DFT results

cubic TbFe4Au (F-43m, No. 216); DFT-PBEsol; electronic DOS in a window of about ±0.2 eV centered on the Fermi energy 2.104 states/eV per atom; spin polarization P close to the Fermi level -78.41 %; maximum site-projected spin moment 5.805 μ_B
Ag3AsO4 (R3c), +0.5% uniaxial strain along [11-20]; DFT (r2SCAN); cell volume per atom 15 Å³/atom; vs measured: unstrained Ag3AsO4 (P-43n): volume 14.31 Å³/atom (diffraction)
cubic Cr3Co (Pm-3n, No. 223), lattice parameters set to Cr3Pd values; rSCAN; electronic DOS in a window of about ±0.2 eV centered on the Fermi energy 0.840 states/eV per atom; spin polarization P close to the Fermi level 30.65 %; maximum site-projected spin moment 1.596 μ_B
C6H4F4Br2As2 (P-1); HSE06+D3; electron effective mass 2.67 m_0
rhombohedral LiCa2AgCl6 (R3, No. 146), biaxially strained by +1% in the (0001) plane; DFT (r2SCAN) (remark: doubtful); harmonic average of the effective mass of holes over crystal directions 3.928 m_0
Ti6PtIn (Pm-3), at 6 GPa; optB88-vdW; electronic DOS in a window of about ±0.2 eV centered on the Fermi energy 1.222 states/eV per atom
tetragonal La2Ga2In2O (I4/mmm, No. 139); MACE-MPA-0 (machine-learned potential); elastic modulus C44 6.99 GPa; isotropic Poisson ratio (VRH) 0.316; speed of sound (longitudinal, polycrystalline) 3.044 km s⁻¹; polycrystalline shear wave velocity 1.578 km s⁻¹; θD from elastic constants 179.2 K
Nb3TeI7 (P3m1), -0.8% uniaxial strain along [11-20]; rev-vdW-DF2 (remark: doubtful); harmonic average of the effective mass of holes over crystal directions 2.209 m_0
tetragonal CsNa2AsSe4 (I-42m, No. 121); SCAN+rVV10; cell volume per atom 31 Å³/atom
orthorhombic BaSrGe4O6 (Amm2, No. 38); TASK; harmonic average of the effective mass of holes over crystal directions 0.577 m_0
monoclinic Sn3Pb4SeTe6 (C2/m, No. 12); DFT-PBEsol (remark: doubtful: the gap is so narrow that the bands may be crossed or inverted); calculated band gap 0.1 eV
Sc2CuAlO5 (P3m1); TPSSh; calculated smallest direct gap 0.883 eV
tetragonal MnFe9CoPt (I4/mmm, No. 139), I4/mmm site ordering, fraction of unlike pairs = 0%; DFT (r2SCAN); electronic DOS in a window of about ±0.4 eV centered on the Fermi energy 0.559 states/eV per atom; spin polarization P close to the Fermi level -52.28 %; maximum site-projected spin moment 3.342 μ_B; ΔE vs. P4mm order -9.683 meV atom⁻¹
cubic UPdCu4 (F-43m, No. 216); r2SCAN0 (remark: doubtful); calculated band gap 1.2 eV
orthorhombic YInIr2O7 (Imma, No. 74); SevenNet-l3i5 (machine-learned potential); Hill shear modulus 78.39 GPa; Young's modulus E in the Hill approximation 206.8 GPa; isotropic Poisson ratio (VRH) 0.319; speed of sound (longitudinal, polycrystalline) 5.796 km s⁻¹; polycrystalline shear wave velocity 2.988 km s⁻¹; θD from elastic constants 434.6 K
tetragonal Ta5Fe4Cu (P4/mmm, No. 123); PET-OMat-S (machine-learned potential) (remark: without LO-TO splitting); highest Γ-point phonon frequency 191 cm-1
monoclinic AsS (C2/m, No. 12); N12; electronic DOS in a window of about ±0.2 eV centered on the Fermi energy 0.076 states/eV per atom
rhombohedral ZrNb3Fe (R3m, No. 160); DFT (r2SCAN); ρ 8.338 g cm⁻³; mean distance to the closest neighbouring atom 2.697 Å; a 4.611 Å; cell parameter along the c axis 13.81 Å; average distance from the Fe site to its 8 nearest neighbors 2.763 Å
monoclinic RuO2 (C2/m, No. 12), biaxially strained by -0.5% in the (001) plane; GFN1-xTB (tight binding); cell volume per atom 11 Å³/atom; vs measured: unstrained RuO2 (P42/mnm): volume 10.45 Å³/atom (diffraction)
InB2 (P6/mmm); WC; E_f 0.5 eV per atom
Ag6AlIn3 (Cm); DFT (r2SCAN) (remark: doubtful); electronic DOS in a window of about ±0.2 eV centered on the Fermi energy 0.301 states/eV per atom
orthorhombic RuNi3Ge2Si2 (Amm2, No. 38); rMS-RPBEl (remark: doubtful: it includes the strain energy of another functional's geometry); E_f -0.3 eV per atom
Au3Cu (Pm-3m), +2% biaxial strain in the (110) plane; DFT-PBEsol; strain energy 6.772 meV atom⁻¹; mean in-plane stress (negative in compression) 3.976 GPa
cubic TaZn7 (Fm-3m, No. 225); DFT-PBEsol; K0 112 GPa
trigonal Ba3Au2Zn2P4 (P-3m1, No. 164), -3% biaxial strain in (0001), no Poisson relaxation; DFT (r2SCAN) (remark: doubtful); strain energy 24.37 meV atom⁻¹
rhombohedral SnPAs2 (R3m, No. 160); rVV10; elastic modulus C13 25.79 GPa; elastic modulus C33 36.46 GPa; elastic modulus C44 9.56 GPa; isotropic Poisson ratio (VRH) 0.351
tetragonal Cd3SnS3Se (P4/mmm, No. 123); DFT-PBEsol; E_f -0.5 eV per atom
TaPd (P4/nmm), +3% biaxial strain in the (001) plane, other dimensions held; hybrid DFT (HSE06); electronic DOS in a window of about ±0.2 eV centered on the Fermi energy 0.354 states/eV per atom; mean carrier speed at the Fermi energy 6.800 10⁵ m/s
trigonal Ba3Fe2SnO9 (P-3m1, No. 164); DFT-PBEsol; maximum site-projected spin moment 3.073 μ_B
rhombohedral Sn7S5Se2 (R-3m, No. 166); DFT (r2SCAN); cell volume per atom 25 Å³/atom
orthorhombic NbIr2Co (Ama2, No. 40); DFT (r2SCAN); E_f -0.5 eV per atom
orthorhombic C2Cl4N3P (Cmcm, No. 63), under 6 GPa pressure; HSE06+D3(BJ); calculated smallest direct gap 4.473 eV